trigonal Ir2InO6 (iridium indium oxide) (P-31m), (11-20) slab, film thickness 5.1 Å
functional: r2SCAN
remark: doubtful
total magnetic moment per atom: 0.33 μB per atom

rhombohedral MgCd5S2Se4 (R3)
functional: r2SCAN+D3(BJ)-ATM
calculated widest gap in the density of states around E_F: 1.606 eV
calculated electronic gap between occupied and empty levels: 1.606 eV

rhombohedral CdRhF6 (cadmium rhodium fluoride) (R-3), neutral missing Cd atom (V_Cd), 32-atom supercell
functional: r2SCAN
net spin magnetic moment per cell: 6 μ_B
maximum local spin moment: 0.914 μ_B

α-silver aluminium oxide, Ag-site Cr (Cr_Ag), 14.3% Cr-doped
functional: HSE06
calculated widest gap in the density of states around E_F: 1.251 eV
calculated electronic gap between occupied and empty levels: 1.251 eV
net spin magnetic moment per cell: 5 μ_B
maximum local spin moment: 4.002 μ_B
experiment: undoped AgAlO2 (3-layer polytype, R-3m): band gap = 3.2 eV (powder, diffuse reflectance)